DFT results

| Formula | Space group | Case | experiment | Functional | Remark | Theoretical band gap [eV] |
|---|---|---|---|---|---|---|
| Y2ScAlO6 | P-6m2 | (11-20) surface, 7.0 Å film | - | LDA | - | 3.15 |
| GaInO₆Sc₂ | P3̄m1 | - | - | HSE06 | - | 3.76 |
| fluorite-type titanium hydride | - | (110) facet, 7.7 Å thick film | bulk TiH2 (Fm-3m): band gap 0 eV (metallic, no gap) | WC | - | 0.00 |
| AlCaSi | - | (112̄0)-oriented film, about 10 Å thick, orientation given in the ordered crystal's axes, with magnesium in place of the outermost calcium | - | PBE | - | 0.00 |
| Pb₅S₄Se | R3̄m | (112̄0) facet, 6.4 Å thick film | - | PBE | doubtful: the gap is so narrow that the bands may be crossed or inverted | 0.03 |
| PtGeO3 | Cc | - | - | RPBE | - | 0.45 |
| B2NP | R3m | (11-20) surface, 5.8 Å film | - | PBE | - | 1.18 |
| germanium dioxide | P6₃22 | - | GeO2 (rutile, P42/mnm): optical gap 5.35 eV (direct-allowed transition) | PBEsol | - | 3.02 |
| CIrS₄ | P2₁/c | - | - | WC | - | 0.00 |
| Fe₃Ni | Fm3̄m | - | - | LDA | - | 0.00 |
| NNbTa | P3m1 | (112̄0) facet, 7.7 Å thick film | - | PW91 | - | 0.00 |
| B11 CuTi | - | (100) facet, 10.9 Å thick film | - | PW91 | - | 0.00 |
| Ag₂BaS₄Sn | I222 | - | band gap 1.77 eV (powder, UV-Vis-NIR diffuse reflectance) | WC | - | 0.31 |
| GaN₆Sc₄Y | C2 | - | - | LDA | - | 0.39 |
| Al₃O₆Sc | R3 | - | - | PBE0 | - | 7.99 |
| Ga₄In₂S₅Se | Cm | - | - | PBE0@PBE | - | 2.53 |